Simulation summary

formula  symmetry  case  functional  remark  result  lab value
Pd4Y3Ge4  Immm  -  DFT (r2SCAN)  -  total magnetic moment per atom 0.0 Bohr magnetons per atom  -
Fe(OH)Cl2·H2O  P-1  -  r²SCAN+rVV10  -  V/N 13 Å^3/atom  -
Pt4Ni3O8  P-1  -  r²SCAN+U  the magnetic order is undecided  largest site-resolved magnetic moment 1.67 μB; magnetization 0.27 T; unsigned degree of spin polarisation at E_F 36 %; E(lowest non-FM order) − E(FM) 3 meV per magnetic atom  -
Pt2Ni5Co  P4/mmm  -  DFT (r2SCAN)  -  total magnetic moment per atom 0.8 Bohr magnetons per atom  -
CuLi2O3  C2/m  -  DFT (r2SCAN)  -  formation energy from the elements -1.3 eV/atom  -
NbRaF6  R-3m  -  DFT (r2SCAN)  -  density 5.62 g/cm³; E_hull (compound itself excluded from the hull) -46 meV per atom; cohesive energy of the solid 5.29 eV/atom  -
KPdF3  Pnma  -  DFT (PBE)  -  calculated direct gap E_g^dir 1.03 eV  -
TaBaS3  P63/mmc  -  DFT (r2SCAN)  -  formation energy from the elements -1.8 eV/atom  -
Cu3O4  Fd-3m  -  DFT (PBE)  -  shear modulus μ 44 GPa; Young's modulus 121 GPa  -
NbRuI6  F222  -  r²SCAN+rVV10  -  V/N 34 Å^3/atom  -
BaP2F12  P-1  -  r²SCAN+rVV10  -  total magnetic moment per atom 0.0 Bohr magnetons per atom  -
Hf3N3SeCl  R3m  -  hybrid DFT (HSE06)  -  calculated band gap E_g 1.7 eV  -
Mn3SeS2  Cmcm  transition: Néel  r²SCAN fit to orders, Monte Carlo  -  T_N (fit to magnetic configurations) 545 K  -
ScY2GdO6  P-1  -  DFT (PBE)  -  density 5.45 g/cm³; E_hull (compound itself excluded from the hull) 1 meV per atom; cohesive energy of the solid 7.04 eV/atom  -
NbNaO3  P63/m  -  DFT (r2SCAN)  -  V/N 13 Å^3/atom  NbNaO3 (Pbcm): volume = 11.88 Å³/atom (diffraction)
PuC  I4/mmm  -  DFT (r2SCAN)  -  density 13.27 g/cm³; cohesive energy of the solid 5.51 eV/atom; electronic density of states at the Fermi level N(E_F) 1.02 per eV per atom  PuC (Fm-3m): density = 13.6 g/cm³ (Pu-238)
perovskite CrYO3  -  -  r²SCAN+U  -  maximum altermagnetic splitting ΔE_max 0.11 eV; average AM spin splitting 0.020 eV; energy by which the lowest altermagnetic ordering is favored over its best non-AM competitor 8.1 meV per magnetic atom  -
pyrite-type MnSe2  Pa-3  -  r²SCAN+rVV10  -  formation energy from the elements -0.6 eV/atom  formation enthalpy = -180.5 kJ/mol (single crystal, 298.15 K, recalculated from 630-760 K with estimated heat capacity, emf)
Dy2SF4  Immm  -  DFT (PBE)  4f moments left out  total magnetic moment per atom 0.0 Bohr magnetons per atom  -
Sr2N  R-3m  -  rev-vdW-DF2  -  calculated band gap E_g 0.0 eV  -
NiBr2  R-3m  -  r²SCAN+rVV10  -  V/N 23 Å^3/atom  volume = 24.21 Å³/atom (diffraction)
C15 Co2Zr  Fd-3m  -  DFT (r2SCAN)  -  density 8.29 g/cm³; E_hull (compound itself excluded from the hull) 34 meV per atom; cohesive energy of the solid 5.26 eV/atom; electronic density of states at the Fermi level N(E_F) 0.63 per eV per atom  density = 8.46 g/cm³
Pb3BaCl4F4  P4mm  -  hybrid DFT (HSE06)  -  total magnetic moment per atom 0.0 Bohr magnetons per atom  -
Fe2Mn2Si  P212121  -  DFT (r2SCAN)  -  formation energy from the elements -0.1 eV/atom  -